DFT results

We ran DFT (PBE) on the (11-20) face of Ge3Si2C3 (space group P3m1, No. 156) (8.2 Å thick layer) and found that its workfunction is 4.6 eV.

We ran r2SCAN+D3(BJ)-ATM on a 2D slab of 1T-TiTe2 (space group P-3m1, No. 164) (4-layer) and found that its workfunction is 5.0 eV. In the lab, TiTe2 (1T-CdI2 type, P-3m1) shows a work function of 5.5 eV ((001) face, very-low-energy electron diffraction).

When the (100) face of FeB2 (space group Pnma, No. 62) (9.6 Å thick layer) is calculated with vdW-DF-cx, the workfunction is 5.4 eV.

When the (100) surface of MoGeSi (space group I4mm) (6.6 Å film) is calculated with DFT (PBE), the workfunction is 4.6 eV.